Simulation summary

## monoclinic Mg3MnCr8O16 (Cm)
r2SCAN results
net magnetization: 0.2 μB/atom

## Fe5Co3 (Cmmm)
PBE results
maximum first-shell bond length around iron: 2.473 Å

## FeAs (Fm-3m)
PBEsol results
remark: not the ground state
average volume per atom: 15 Å^3/atom
expt.: FeAs (Pnma): volume = 13.82 Å³/atom (diffraction)

## orthorhombic ordered Ca0.5Sr0.5SnO3 (Amm2)
PBEsol results
average volume per atom: 13 Å^3/atom

## tetragonal AuInO2 (P4/mmm)
r2SCAN results
computed E_g: 0.0 eV

## Al2BN3, free-standing 2D crystal, -2% in-plane biaxial strain
HSE06@PBE results
computed direct band gap: 4.472 eV

## hexagonal HfAuGa (P-6m2), (0001) plane strained biaxially by +4.5%
PBEsol results
computed E_g: 0.0 eV

## tetragonal Sr2TiSnO6 (P4/mcc)
PBEsol results
ΔH_f: -2.8 eV atom⁻¹

## beta-lithium aluminide
PBEsol results
lowest ω_opt(Γ) (< 0 if imaginary): 272.6 cm-1

## orthorhombic HfTa3O8 (Immm), at 3 GPa
optB88-vdW results
electronic DOS in a window of about ±0.4 eV centered on the Fermi energy: 0.420 states/eV per atom

## As4Se4BrClI2, sheet, +2.25% uniaxial strain along a shortest lattice vector
PBE results
remark: doubtful: the k-points may have missed a band edge, or a crossing of bands
electron effective mass: 0.24 m_0

## CuAlAsI, free-standing 2D crystal, +1.2% in-plane biaxial strain
SCAN results
remark: doubtful
vacuum work function: 4.4 eV